## orthorhombic Y₂TiNiCu₂Al₃ [Amm2, No. 38]
PBEsol results
remark: without LO-TO splitting
ω_max(Γ): 333 cm^-1

## monoclinic AgIn₄ [C2/m, No. 12]
HSE06 results
min. optical phonon freq. at Γ (imag. as negative): 33.92 cm^-1

## tetragonal TiNbCN [P4/mmm, No. 123]
PET-OMAD-S (machine-learned potential) results
C44: 121.8 GPa
Voigt-Reuss-Hill Poisson ratio ν_VRH: 0.261
polycrystalline longitudinal elastic wave velocity v_l: 8.530 km s⁻¹
aggregate shear-wave velocity V_S: 4.849 km s⁻¹
Θ_D (elastic): 738.5 K
experimental value: TiNbCN (alloy, Fm-3m): Poisson's ratio = 0.22 (sound velocity)

## monoclinic LuSbI₆ [C2, No. 5], under biaxial strain of +2% in the (001) plane, other dimensions fixed
HSE06+D3(BJ) results
theoretical energy gap: 3.0 eV

## triclinic Al₄Te₄BrClI₂ [P1, No. 1]
rVV10 results
hole effective mass (harmonic mean over directions): 0.594 mₑ
G_VRH: 4.82 GPa
VRH Young's modulus: 12.94 GPa
highest Γ-point phonon frequency of the simulation cell: 481.2 cm^-1
alloy formation enthalpy from the Cm parent compounds Al₂Te₂ClI and Al₂Te₂BrI: 0.542 meV atom⁻¹
Voigt-Reuss-Hill Poisson ratio ν_VRH: 0.342

## rhombohedral Mg₆SeTe₅ [R3, No. 146]
HSE06 results
theoretical energy gap: 3.2 eV

## MgAg2SiS4 [I-4]
r²SCAN results
E_form: -0.8 eV/atom

## tetragonal BeMgSe₂ [P4̄m2, No. 115]
MACE-MPA-0 (machine-learned potential) results
remark: without LO-TO splitting
ω_max(Γ): 486 cm^-1

## zinc-blende GaN [F4̄3m, No. 216], +1.5% [111] uniaxial strain
PBEsol results
atomic volume: 11 A^3/atom
experimental value: unstrained GaN (P63mc): volume = 11.52 Å³/atom (diffraction)

## cubic LiTaOsSi [F4̄3m, No. 216]
LDA results
atomic volume: 13 A^3/atom

## rhombohedral BaGa [R3̄m, No. 166]
HISS results
theoretical energy gap: 0.0 eV

## tetragonal AlGaSe₅ [I4̄, No. 82]
DD-r²SCANH results
theoretical energy gap: 2.5 eV